Ge2BiSb3Te8 (Pm), 2D form, 1 layer; PBE; theoretical lowest direct band-gap energy E_dir: 0.567 eV
TiFeB2 (Pmn2_1); r²SCAN (remark: not the ground state); theoretical bandgap energy: 0.00 eV
TaNbO5 (P1); PBEsol; V/N: 12.7 A^3/atom
Al4AsP3 (P-43m); r²SCAN; energy of mixing ΔE_mix (reference states: AlP and AlAs, both in space group F-43m): 5.419 meV/atom
Cd2HgSeTe2 (P3m1), (11-20) surface, 4.5 Å film; SCAN (remark: doubtful: it includes the strain energy of another functional's geometry); γ_surf: 0.18 J/m2
KYS2 (R-3m), (11-20) surface, 6.1 Å film; r²SCAN; electron affinity (EA): 2.27 eV
ScAgGe (P31m), substitutional Al impurity at the Ge site (next to 6 Ag and 3 Sc), 1 in 18; r²SCAN; N(E) within ~0.4 eV of E_F: 0.229 states/eV per atom
ZnCd3Se4 (I-42m); r2SCAN+D4; V/N: 24.3 A^3/atom
Si5Ge3 (P-43m), substitutional Ga impurity at the Si site (next to 3 Ge and 1 Si), 1 in 20; PBE; theoretical largest energy gap near the Fermi level: 0.530 eV; theoretical energy gap between occupied and unoccupied states: 0.000 eV
InAlAs2 (R3m); PBEsol; lattice parameter a: 4.161 Å; c: 40.80 Å
MgZnO2 (R3m), substitutional Al impurity at the Zn site, under +3% of biaxial strain in the (0001) plane ({111} on the underlying cubic axes), 1 in 7; PBE; theoretical largest energy gap near the Fermi level: 1.622 eV; theoretical energy gap between occupied and unoccupied states: 0.000 eV [lab value: MgZnO2 (alloy, P63mc): band gap 4.5 eV (film)]
Co2GeSi (P2_1), (100) surface, 4.5 Å film; PBEsol; average nearest-neighbor distance ⟨d_NN⟩: 2.318 Å; extent of the slab's atomic coordinates along the surface normal: 3.084 Å; minimum interatomic distance: 2.273 Å
Ba2LaTaO6 (C2/m), (010) surface, 6.1 Å film; PBE; γ_surf: 0.90 J/m2
HfPtS2Se2 (Pm), neutral Pt-on-Hf antisite, 24-atom cell, from the pure elements; LDA (remark: doubtful: it includes the strain energy of another functional's geometry); formation enthalpy: 3.46 eV
zinc-blende tin monocarbide (F-43m); GW (G0W0@PBE); theoretical bandgap energy: 1.08 eV
PbZnSSe (P3m1); LDA (remark: doubtful: the cell's symmetry or starting geometry may have kept it from a lower structure); lattice parameter a: 3.830 Å; c: 6.771 Å; ρ_calc: 7.405 g/cc; average nearest-neighbor distance ⟨d_NN⟩: 2.635 Å; minimum interatomic distance: 2.440 Å
HfTi7Si8 (Pm), neutral Ti vacancy (site 1 of 7), 32-atom cell; r2SCAN+SOC; N(E) within ~0.4 eV of E_F: 0.444 states/eV per atom
Sb2Ge3O9, 2D form; WC; IP: 6.40 eV
ZrTa2C3 (P-3m1), (10-10) surface, 8.4 Å film; PBE; average nearest-neighbor distance ⟨d_NN⟩: 2.094 Å; extent of the slab's atomic coordinates along the surface normal: 7.091 Å; minimum interatomic distance: 1.993 Å
wurtzite magnesium selenide (P6_3mc), neutral Mg interstitial, 36-atom cell, Mg-rich; PET-OMat-S (machine-learned potential); formation enthalpy: 2.39 eV
K3RbCd4Cl12 (Im-3m); MACE-MPA-0 (machine-learned potential); formation energy: -1.54 eV per atom
Sc4InN5 (I4/mmm); PET-OMAD-S (machine-learned potential); formation energy: -1.62 eV per atom
ScGaN2 (Pmn21), (100) surface, 10.0 Å film; PBEsol; electron affinity (EA): 2.10 eV
In2GaAl3P5N (P31m); PBEsol (remark: doubtful: it includes the strain energy of another functional's geometry); energy of mixing ΔE_mix (reference states: In2GaAl3N6 and In2GaAl3P6, both in space group P31m): 54.58 meV/atom
titanium orthosilicate (F-43m); r2SCAN+D3(BJ)-ATM; ε_∞ (isotropic average): 2.460; mean long-wavelength refractive index: 1.569; birefringence Δn (n_e − n_o): 0.000
MgMn6SnGe5 (P-6m2); PET-OMat-S (machine-learned potential); formation energy: -0.14 eV per atom
Li4Ga4Al2SnGe (Cm); PBE (remark: doubtful: it includes the strain energy of another functional's geometry); energy of mixing ΔE_mix (reference states: Li2Ga2AlGe and Li2Ga2AlSn, both in space group P1): 3.136 meV/atom
Mo2Pt4NiSi5 (Pm); AM05; N(E) within ~0.4 eV of E_F: 0.465 states/eV per atom
Ta2Nb2Mo2C3 (C2/m), (001) surface, 14.0 Å film; PBEsol; workfunction: 4.53 eV
SrLa, (11-20) film, about 8 Å thick, with Ca for the outermost Sr; PBEsol; N(E) within ~0.2 eV of E_F: 1.875 states/eV per atom
Al2NP (R3m), (11-20) surface, 7.0 Å film; revPBE; electron affinity (EA): 3.79 eV
BaSrCoNiO5 (Pmmm); PBEsol (remark: doubtful: it includes the strain energy of another functional's geometry); formation energy: -1.79 eV per atom